First-principles data

Compound  Symmetry  System  observed  Theory  Computed smallest direct gap [eV]
zincblende GaAs  -  (001)-plane biaxial strain: -1.5%  unstrained GaAs (F-43m): band gap 1.42 eV (300 K, bulk)  HSE06@PBE  1.325
tetragonal NaMgSb  #129  (001)-plane biaxial strain: -3.6%  -  GW (G₀W₀@LDA)  1.786
monoclinic ordered Cd0.75Zn0.25Se  #8  +2% biaxial strain parallel to (010), zero out-of-plane strain  -  HSE06@PBE  1.385
tetragonal Pb2AlTaO6  #123  -  -  r2SCAN+rVV10  1.840
tetragonal ordered PbZr0.5Ti0.5O3  #107  -  -  GLLB-SC  4.307
orthorhombic HfO2  #29  -  HfO2 (phase not stated): smallest direct gap 5.9 eV  HSE06@PBE  6.521
orthorhombic GaY5N6  #38  -  -  PBEsol  0.751
rhombohedral GaAlO3  #161  pressurized to 10 GPa  GaAlO3 (alloy, R-3c): band gap 6.45 eV (film, XPS energy-loss onset)  WC  4.143
C3Ge2Si  P3m1  -  -  LDA  3.372
cubic SrZrO3  #221  at the lattice parameters of SrTiO3  -  revPBE  3.634
triclinic H2ZnSO5  #2  (100)-plane biaxial strain: -3.6%  -  r2SCAN  5.426
orthorhombic ordered Sn0.5Ge0.5O2  #65  -  -  LDA  0.726
Ga4SeS3  P3m1  -1.6% biaxial strain in the (0001) plane  -  RPBE+D3(BJ)  1.817
monoclinic ordered Ge0.5Si0.5O2  #14  +1% uniaxial deformation along [100], cell otherwise fixed  -  HSE06@PBE  4.571
InGaAlAs3  Cm  -  -  r2SCAN  0.682
tetragonal ordered SrZr0.5Ti0.5O3  #124  (001)-plane biaxial strain: +2%  -  optB88-vdW  2.444
rhombohedral Al5BN6  #146  (0001)-plane biaxial strain: -0.5%  -  PBE0@PBE  6.536
CuAu-ordered GaP0.5As0.5  -  -  GaP0.5As0.5 (alloy, F-43m): smallest direct gap 2.04 eV (polycrystal, 1e+17 carriers per cm³, 300 K, electroreflectance)  GW (G₀W₀@PBE)  1.914
Zr2TiGeO8  Cm  at 20 GPa  -  LAK  4.245
orthorhombic SrPbAsI  #25  -  -  r2SCAN+rVV10  1.322
MoSSe  -  2D slab, -1% in-plane biaxial strain  -  PBE0@PBE  3.023
ordered MoS0.5Se1.5  -  2D slab  -  r2SCAN  1.699
orthorhombic ordered Ga0.2Al0.8Sb  #44  +2% uniaxial deformation along [010], cell otherwise fixed  Ga0.2Al0.8Sb (alloy, F-43m): band gap 1.49 eV (300 K, cast ingot, p-type 8.6e17 to 2.8e18 cm-3, optical)  r2SCAN+rVV10  1.357
rocksalt PbTe  -  -  smallest direct gap 0.32 eV (rocksalt, 300 K, direct)  HSE06  1.091
Ba2LaNbO6  C2/m  -  -  r2SCAN  3.622
tetragonal AlBN2  #115  -  -  GW (G₀W₀@PBE)  4.446
tetragonal ordered Hf0.75Zr0.25O2  #115  -  -  mBJ  5.389
trigonal MgCd2PAs  #156  ε_[11-20] = +1.2%, uniaxial  -  SCAN  0.578
monoclinic LiTaO3  #14  -  LiTaO3 (R3c): smallest direct gap 4.9 eV (298 K)  HSE06  5.614
β-Si3N4  -  (0001)-plane biaxial strain: +1.5%  unstrained Si3N4 (γ, spinel, Fd-3m): band gap 5.05 eV  HSE06@PBE  6.134
layered hexagonal AlN  P63/mmc  -  AlN (F-43m): smallest direct gap 5.93 eV (film, spectroscopic ellipsometry)  PBEsol  3.345
InGa3N4  P63mc  +1.12% shear strain between [1-100] and [0001]  InGa3N4 (alloy, P63mc): band gap 2.55 eV (film, 105 nm, 295 K, optical transmission)  PBE0@PBE  2.932